DFT results

L12-ordered CoPt₃ was studied in OFR2, where its bulk modulus equals 252 GPa.
scheelite SrWO₄ was studied in r2SCAN+D4 (remark: the highest polar mode's), where its TO phonon at Γ equals 809 cm⁻¹.
Within DFT (LDA), A15 Cr₃Si is found to have a volume of 11 Å³/atom. In experiments on Cr3Si (Pm-3n), the volume is 11.81 Å³/atom (diffraction).
orthorhombic Mg₂GeSe₄ in Pnma, no. 62 (geometry optimized with r2SCAN) was studied in PBE0, where its theoretical band gap equals 3.1 eV. Experimentally, it has a band gap of 2.02 eV (orthorhombic, single crystal).
Within revPBE+D3, C15 HfZn2 in Fd-3m is found to have a volume of 16 Å³/atom. In experiments on it, the volume is 16.34 Å³/atom (diffraction).
Within SCAN, tetragonal Ba₃InS₄Cl in I4/mcm, no. 140 is found to have a theoretical least direct gap of 3.39 eV.
tetragonal TbB₄ in P4/mbm, no. 127 was studied in DFT (r2SCAN), where its bulk modulus equals 186 GPa. In the lab, it shows a bulk modulus of 176.1 GPa (powder, 295 K, diamond-cell XRD to 10 GPa).
Within r2SCAN+D4, lacunar spinel AlV₄S₈ in F4̄3m, no. 216 is found to have a volume of 17 Å³/atom.
euclase (BeAlSiO₄(OH)) was studied in vdW-DF2, where its lattice constant a equals 4.718 Å, its lattice constant b equals 14.607 Å, its lattice constant c equals 4.864 Å and its cell angle β equals 100.49 degrees. Measurements on BeAlSiO4(OH) (P21/c) find c = 4.633 Å (euclase, monoclinic, single crystal, 300 K, P21/a setting, single-crystal XRD, on the paper's own axes).
tetragonal Hf₂Au in I4/mmm, no. 139 was studied in revPBE+D3, where its formation energy equals -0.4 eV/atom.
RuO2 in Pa-3 was studied in vdW-DF2, where its isotropic shear modulus equals 133 GPa, its isotropic Young's modulus equals 337 GPa, its isotropic Poisson's ratio equals 0.266, its elastic constant C11 equals 403 GPa, its elastic constant C12 equals 157 GPa and its elastic constant C13 equals 157 GPa.
orthorhombic InBr in Cmcm, no. 63 was studied in BLYP (remark: it relaxed far from the starting structure), where its theoretical least direct gap equals 2.62 eV. Experimentally, it has a smallest direct gap of 2.33 eV (2 K, polarised reflection).
zinc-blende ZnS in F-43m was studied in LAK (remark: without LO-TO splitting), where its highest zone-center phonon frequency equals 270 cm-1. When it is measured, the highest zone-centre phonon is 277 cm⁻¹ (Raman scattering at room temperature).
Within revPBE, Gd(NO3)(OH)2 in P21 (remark: it relaxed far from the starting structure) is found to have a volume of 12 Å³/atom. As measured, Gd(NO3)(OH)2 (P21) has a volume of 10.11 Å³/atom (296 K, diffraction).
Within RPBE, cubic FeV₂O₄ is found to have a spin moment of Fe of 3.20 μB and a spin moment of V of 1.54 μB. When it is measured, the ordered moment is 0.85 μB (spinel, for V).
monoclinic CoPS₃ in C2/m, no. 12 was studied in rVV10, where its lattice constant a equals 5.831 Å, its lattice constant b equals 10.096 Å, its lattice constant c equals 6.466 Å and its cell angle β equals 107.83 degrees. When it is measured, a = 5.901 Å (on the paper's own axes).